crystal  space group  system  theory  remark  result  observed
Mg2ZrTiNi4Bi4  I-4  -  TASK  -  calculated minimum direct band gap 0.490 eV  -
2H delafossite CuCrO2  -  spins parallel  AM05  -  maximum local spin moment 2.800 μB  CuCrO2 (R-3m): ordered moment 2.8 μB (for Cr, give or take 0.2, the largest moment of an elliptical helix, at 5 K, by neutron diffraction, on a single crystal)
stannite Cu2CdSnS4  I-42m  +0.5% uniaxial strain along [110]  HSE06  -  lattice parameter along the a axis 5.632 Å; c lattice constant 10.88 Å; D_calc 4.683 g/cm^3; average nearest-neighbor distance 2.379 Å; shortest center-to-vertex distance in the Sn coordination polyhedron 2.416 Å; longest Sn–neighbour distance in the first coordination sphere 2.417 Å  unstrained Cu2CdSnS4 (I-42m): a = 5.586 Å (298 K); unstrained Cu2CdSnS4 (tetragonal, I-42m): density 4.77 g/cm³ (calculated from X-ray cell)
cubic Laves phase NbCo2  -  -1.2% uniaxial strain along [111]  PBEsol  -  DOS near E_F (about ±0.2 eV) 1.565 states/eV per atom; strain energy 2.206 meV/atom; uniaxial normal stress (compression negative) -4.705 GPa  -
InB3SbAs3  P1  -  PET-OMat-S (machine-learned potential)  -  G_H 55.63 GPa; E_VRH 137.3 GPa; polycrystalline Poisson's ratio ν (Hill average) 0.234; theoretical Vickers hardness (H_v, empirical model) 8.400 GPa; longitudinal wave velocity of the polycrystalline aggregate 5.372 km s⁻¹; shear sound speed (polycrystalline) 3.166 km s⁻¹  -
Sn3Ge3Cl16  P1  +4.5% uniaxial strain along [100], other dimensions held  HSE06  -  calculated band gap 2.5 eV  -
SrPdCoAl5  Imm2  -  PBEsol  -  atomic volume 18 Å³/atom  -
cubic SrTiO3  -  -  r2SCAN  doubtful: two programs disagree under PBEsol  reflectance at 589 nm 18.96 %; extinction coefficient at 193 nm 0.822  -
Zr2Si3Ge  Amm2  -  PBEsol  -  formation energy -0.7 eV atom⁻¹  -
CdHg7Te8  C2/m  -  PET-MAD-S 1.6 (machine-learned potential)  -  atomic volume 30 Å³/atom  -
SnS2  R-3m  at 2 GPa  r2SCAN+D3(BJ)  -  hole eff. mass (directional harmonic avg.) 0.650 mₑ  -
CuInI4  C2/m  -  PET-MAD-S 1.6 (machine-learned potential)  doubtful: it includes the strain energy of another functional's geometry  formation energy -0.6 eV atom⁻¹  -
In3GaBSb5  R3m  -1% uniaxial strain along [0001]  r2SCAN  -  calculated band gap 0.0 eV  -
Ga7AlSe5S3  P3m1  at 2 GPa  MACE-MPA-0+D3(BJ) (machine-learned potential)  -  atomic volume 22 Å³/atom  -
C10H4Cl2N4S4  P21/c  -  LDA  doubtful: it includes the strain energy of another functional's geometry  formation energy 0.1 eV atom⁻¹  -
Ba4SnBr10  I4/m  -  HSE06  -  atomic volume 37 Å³/atom  -